Calculated properties

We ran DFT-PBE on GeSiS₄ (I4̄) (uniaxial strain ∥ [001]: -1.5%) and found that its energy relative to the unstrained cell is 0.381 meV/atom and its uniaxial stress, positive in tension is -0.304 GPa.
When Au₄Ag₅Sb₃ (P3m1) is calculated with vdW-DF-cx, the volume is 19.6 Å³ per atom.
We ran DFT (LDA) on W₄SeTe₇ (P3m1) (uniaxial strain ∥ [11̄00]: -3%) (remark: doubtful) and found that its hole mass (harmonic mean over directions) is 0.624 m_e.
When Ga2S3 (Imm2) (at 2 GPa) is calculated with SCAN, the volume is 20.8 Å³ per atom. Measurements on Ga2S3 (Cc) at ambient pressure find a volume of 21.34 Å³/atom (294 K, diffraction).
When TaTiRu₂Co₂ (Imm2) (under biaxial strain of -4.5% in the (010) plane) is calculated with DFT-PBEsol, the density of states within about 0.2 eV of the Fermi level is 1.204 states/eV per atom, the energy relative to the unstrained cell is 80.05 meV/atom and the mean in-plane stress, positive in tension is -21.87 GPa.
When Y₄AlGaN₆ (Cm) is calculated with DFT-r2SCAN, the volume is 15.3 Å³ per atom.
When monoclinic cobalt diantimonide (P2₁/c) is calculated with DFT-PBEsol, the shortest distance from Co to its first shell of neighbours is 2.478 Å and the longest distance from Co to its first shell of neighbours is 2.570 Å.
We ran DFT-r2SCAN on PbCd5S2Se4 (Cm) (+1.5% uniaxial strain along [010]) and found that its volume is 29.3 Å³ per atom.
When SnTeO₅ (Amm2) is calculated with rVV10 (remark: doubtful), the density of states within about 0.2 eV of the Fermi level is 0.135 states/eV per atom.
We ran DFT-r2SCAN on an isolated sheet of LaYGeI₂ (biaxial in-plane strain ε = +1.5%) (remark: doubtful) and found that its electron affinity is 4.40 eV.
When MgZnAl₄O₈ (F4̄3m) is calculated with mBJ, the computed band gap is 6.30 eV.
We ran DFT-r2SCAN on AuCuSn2 (P3m1) (+2% uniaxial strain along [0001]) and found that its mean transverse strain is -0.530 %.
We ran DFT-PBE on TaV₃C₄ (Pm3̄m) and found that its bulk modulus is 307 GPa.
When SbBN2 (R3) is calculated with PBE+D3(BJ), the computed smallest direct gap is 2.454 eV.
We ran rev-vdW-DF2 on Al₄B₄N₇P (Pmm2) and found that its electron effective mass is 0.63 electron masses.
When Sc3InN4 (Pm-3m) (at 5 GPa) is calculated with DFT-HSE06, the computed band gap is 1.25 eV.